Computed values

SrPbS2 (P4/mmm)
functional: r²SCAN+rVV10
bulk modulus: 57 GPa

SrCu10O6 (Pnna)
functional: r²SCAN+U
bulk modulus: 74 GPa

CrHfSbO6 (No. 30)
functional: r²SCAN+U
bulk modulus: 210 GPa

CrGeO3 (No. 162)
functional: r²SCAN
bulk modulus: 135 GPa

cadmium aluminum sulfide (No. 74)
functional: r²SCAN
bulk modulus: 37 GPa
expt.: CdAl2S4 (I-4): bulk modulus 44.6 GPa (powder, high-pressure X-ray diffraction)

K2CuVSe2S2 (C2/c)
functional: r²SCAN
bulk modulus: 22 GPa

Pd6SiSb2 (No. 189)
functional: r²SCAN
bulk modulus: 142 GPa

ScCoAlSi (Cmc21)
functional: r²SCAN
bulk modulus: 131 GPa

Cd2ZnSe2S (Cmc21)
functional: r²SCAN+rVV10
bulk modulus: 62 GPa

CuGe2P3 (Cc)
functional: r²SCAN
bulk modulus: 90 GPa
expt.: CuGe2P3 (E1, F-43m): bulk modulus 86.7 GPa

PbZr2SnSe6 (No. 148)
functional: r²SCAN
bulk modulus: 35 GPa

SrV4O9 (No. 85)
functional: r²SCAN+U
bulk modulus: 55 GPa

TlSr6Ag3Te14 (No. 193)
functional: r²SCAN+rVV10
bulk modulus: 41 GPa

Hg2AsP3 (P21)
functional: r²SCAN+rVV10
bulk modulus: 61 GPa

Bi2Ti2O7 (P21)
functional: r²SCAN
bulk modulus: 91 GPa

MgSn2Sb3 (P-3m1)
functional: r²SCAN
bulk modulus: 54 GPa

GaCl2F (No. 71)
functional: r²SCAN+rVV10
bulk modulus: 36 GPa

CaZn2Al2Ge2 (No. 164)
functional: r²SCAN
bulk modulus: 63 GPa

Ni2GaGe (No. 225)
functional: r²SCAN
bulk modulus: 165 GPa

BaCaTaN3 (No. 4)
functional: r²SCAN
bulk modulus: 92 GPa

NaMo6S8 (R-3)
functional: r²SCAN
bulk modulus: 46 GPa

HfTiO4 (P2/c)
functional: r²SCAN
bulk modulus: 166 GPa
expt.: HfTiO4 (columbite-type (alpha-PbO2), disordered cations, Pbcn): bulk modulus 147 GPa (ceramic, 300 K, high-pressure x-ray diffraction)

MgZr3Tc8 (P3m1)
functional: r²SCAN
bulk modulus: 216 GPa

aluminum orthoniobate (No. 109)
functional: r²SCAN
bulk modulus: 229 GPa

Zn3InAlO6 (No. 160)
functional: r²SCAN
bulk modulus: 171 GPa

CaMgAl4C4 (P-3m1)
functional: r²SCAN
bulk modulus: 138 GPa

NaMn2Te3 (No. 194)
functional: r²SCAN
bulk modulus: 40 GPa

epsilon-Ag3Sn (Pmmn)
functional: r²SCAN+rVV10
bulk modulus: 97 GPa

Na3CaB6C6 (No. 149)
functional: r²SCAN
bulk modulus: 134 GPa

Ni5O8 (No. 44)
functional: r²SCAN+U
bulk modulus: 151 GPa

Tl2CdSiTe4 (I-42m)
functional: r²SCAN
bulk modulus: 24 GPa

NaCl-type barium monosulfide
functional: r²SCAN
bulk modulus: 45 GPa
expt.: bulk modulus 55.6 GPa